{"formula": "chalcopyrite ZnSnAs2", "sg": "I-42d", "case": "-0.5% biaxial strain in the (001) plane", "xc": "LDA", "mean atomic volume [Å³ per atom]": 24.2, "experiment": "unstrained ZnSnAs2 (I-42d): volume 25.04 Å³/atom (diffraction)"}
{"formula": "LiZrPdGa", "sg": "I-4m2", "xc": "r2SCAN", "mean atomic volume [Å³ per atom]": 15.6}
{"formula": "TiV2Mo", "sg": "Fm-3m", "xc": "PET-OMAD-S (machine-learned potential)", "mean atomic volume [Å³ per atom]": 14.2}
{"formula": "Zn2SnSiN4", "sg": "I-4", "case": "+1% equibiaxial strain in (001)", "xc": "MACE-MPA-0 (machine-learned potential)", "mean atomic volume [Å³ per atom]": 12.3}
{"formula": "GaAlP2", "sg": "P-4m2", "case": "pressurized to 3 GPa", "xc": "PET-MAD-S 1.6 (machine-learned potential)", "mean atomic volume [Å³ per atom]": 19.7}
{"formula": "InAl3PSb3", "sg": "R3m", "xc": "HSE06", "mean atomic volume [Å³ per atom]": 28.4}
{"formula": "beta-PbF2", "xc": "LDA", "mean atomic volume [Å³ per atom]": 16.3, "experiment": "volume 17.38 Å³/atom (diffraction)"}
{"formula": "A15 Cr3Pt", "sg": "Pm-3n", "xc": "AM05", "mean atomic volume [Å³ per atom]": 12.2, "experiment": "volume 13.03 Å³/atom (diffraction)"}
{"formula": "GeSiC2", "sg": "P-6m2", "case": "[11-20] axis strained uniaxially by +1%", "xc": "HSE06+D3(BJ)", "mean atomic volume [Å³ per atom]": 14.1}
{"formula": "BaBiSbO6", "sg": "P312", "xc": "PET-OMat-S (machine-learned potential)", "mean atomic volume [Å³ per atom]": 17.4}
{"formula": "Cd3Hg2Se3Te2", "sg": "Cm", "xc": "PBEsol", "mean atomic volume [Å³ per atom]": 30.6}
{"formula": "Al2STe2", "sg": "I41md", "xc": "r2SCAN", "mean atomic volume [Å³ per atom]": 34.5}
{"formula": "PNO", "sg": "Cc", "case": "+2% biaxial strain in the (001) plane", "xc": "LDA", "mean atomic volume [Å³ per atom]": 12.1}
{"formula": "YSc6InN8", "sg": "Cmmm", "xc": "HSE06", "mean atomic volume [Å³ per atom]": 11.9}
{"formula": "PbSnSeTe", "sg": "Amm2", "case": "+2% equibiaxial strain in (010)", "xc": "rev-vdW-DF2", "mean atomic volume [Å³ per atom]": 31.0}
{"formula": "AlAsO4", "sg": "I-4", "case": "+3% biaxial strain in the (001) plane", "xc": "PBEsol", "mean atomic volume [Å³ per atom]": 17.1, "experiment": "unstrained AlAsO4 (P3121): volume 13.63 Å³/atom (293 K, diffraction)"}